Compound	Space group	System	expt.	Method	Remark	Result
lithium lanthanum niobium oxide (LiLa₂NbO₆)	P2₁/c, No. 14	-0.5% biaxial strain in the (001) plane	-	DFT (r2SCAN)	-	static relative permittivity 32.8
calcium hafnium tin oxide (Ca₂HfSnO₆)	C2/m, No. 12	-	-	PBEsol0	-	calculated minimum direct energy gap 6.551 eV
LaInO3	P63/mmc	+2.4% biaxial strain in the (0001) plane, other dimensions held	-	hybrid DFT (HSE06)	-	calculated minimum direct energy gap 3.741 eV; strain energy Es 15.90 meV atom⁻¹; mean in-plane normal stress in the tension-positive convention 6.779 GPa
Cd₈Al intermetallic	I4/mmm, No. 139	-	-	r²SCAN+rVV10	-	DOS within ~0.2 eV of EF 0.309 states/eV per atom
MgSiF6	Fm-3m	-	-	N12	-	bulk modulus 95 GPa
IrNiSn₄ intermetallic	P4/mmm, No. 123	-	-	hybrid DFT (HSE06)	-	calculated band gap 0.00 eV
MgZnAl	P-62m	-	-	DFT (LDA)	-	E_f -0.08 eV/atom
MgCdSSe	P4/mmm	-	-	hybrid DFT (HSE06)	without LO-TO splitting	highest phonon wavenumber at q = 0 (without LO–TO splitting) 228 cm^-1
magnesium zinc selenide (Mg₃Zn₂Se₅)	R-3m, No. 166	-	-	DD-r²SCANH	-	calculated minimum direct energy gap 2.321 eV
Zn2Cd2SeTe3	C2	-	-	r²SCAN0	-	calculated minimum direct energy gap 2.566 eV
Ti₂CoAl₃ intermetallic	R-3m, No. 166	-	-	DFT (PBEsol)	without LO-TO splitting	highest phonon wavenumber at q = 0 (without LO–TO splitting) 546 cm^-1
AgAsCu₂Se₄	Pmn2₁, No. 31	on the lattice of AgCu2AsS4	-	MACE-MPA-0 (machine-learned potential)	-	wavenumber of the lowest-lying optical phonon at the Brillouin zone centre (negative if imaginary) -41.59 cm^-1
AlB₂P₂Sb	P3m1, No. 156	-	-	HISS	-	transverse sound velocity vt of the polycrystalline aggregate 4.773 km/s; θD from elastic constants 616.5 K
zinc-blende GaN	-	-	band gap = 3.3 eV (zincblende, 0 K)	LAK	-	calculated band gap 2.33 eV
scandium titanium boride (ScTi₂B₆)	P6/mmm, No. 191	-	-	r²SCAN-L	-	E_f -0.98 eV/atom
molybdenum oxide (MoO₃)	Cc, No. 9	-	-	PET-MAD-S 1.6 (machine-learned potential)	-	wavenumber of the lowest-lying optical phonon at the Brillouin zone centre (negative if imaginary) 92.18 cm^-1
calcium palladium phosphide (CaPd₂P₄)	I4/mmm, No. 139	on the lattice of BaPd2P4	-	DFT (PBEsol)	-	DOS within ~0.2 eV of EF 0.270 states/eV per atom
calcium oxide (CaO)	Pm-3m, No. 221	-	CaO (Fm-3m): volume = 13.97 Å³/atom (293 K, diffraction)	MACE-MPA-0+D3(BJ) (machine-learned potential)	-	volume per atom 12.3 Å^3/atom
MnRh2Al3	P4/mmm	-	-	DFT (PBEsol)	-	magnetization M 0.27 μB per atom
strontium barium sulfide (Sr₄BaS₅)	I4/mmm, No. 139	-	-	DFT (r2SCAN)	-	mass per unit volume 3.737 g/cm3; average nearest-neighbor distance 3.013 Å; a 4.338 Å; c-axis lattice parameter 30.60 Å; average nearest-neighbor distance at the 6-coordinate Ba site 3.099 Å
Al2AsSb	R-3m	-	-	PET-OMAD-S (machine-learned potential)	-	E_f -0.10 eV/atom
RbBrF2	P63/mmc	+2% biaxial strain in the (0001) plane, other dimensions held	-	DFT (PBEsol)	-	calculated band gap 2.83 eV
titanium tungsten niobium carbide (Ti₂WNbC₄)	P4mm, No. 99	-	-	DFT (PBEsol)	-	bulk modulus 310 GPa
ZnCdAl2As2O2	P21	-	-	r²SCAN+rVV10	-	volume per atom 17.3 Å^3/atom
Pb₃SSe₃Zn	Amm2, No. 38	-	-	DFT (PBEsol)	doubtful: the gap is so narrow that the bands may be inverted	conduction-band effective mass 0.17 m_e
Ti₂Ni₃Pd₃ intermetallic	C222, No. 21	-	-	PET-OMat-S (machine-learned potential)	-	bulk modulus 183 GPa
ZrGa₂ intermetallic	P6/mmm, No. 191	-	ZrGa2 (Cmmm): volume = 17.69 Å³/atom (diffraction)	DFT (PBEsol)	-	volume per atom 17.3 Å^3/atom
AlMgNbO₆Sr	F-43m, No. 216	-	-	DFT (r2SCAN)	doubtful	hole effective mass (harmonic mean over directions) 1.262 m_e
BaSr3O4	Pm-3m	+2% biaxial strain in the (001) plane, other dimensions held	-	DFT (r2SCAN)	without LO-TO splitting	highest phonon wavenumber at q = 0 (without LO–TO splitting) 303 cm^-1
cesium magnesium tin telluride (Cs₂MgSnTe₄)	I-42m, No. 121	-	-	DFT (LDA)	-	volume per atom 36.6 Å^3/atom
zirconium tungsten silicide (Zr₂WSi₆)	C222, No. 21	-	-	DFT (r2SCAN)	-	wavenumber of the lowest-lying optical phonon at the Brillouin zone centre (negative if imaginary) 110.4 cm^-1
AlBrHgS	P3m1, No. 156	on the lattice of HgAlSCl	-	DFT (LDA)	without LO-TO splitting	highest phonon wavenumber at q = 0 (without LO–TO splitting) 523 cm^-1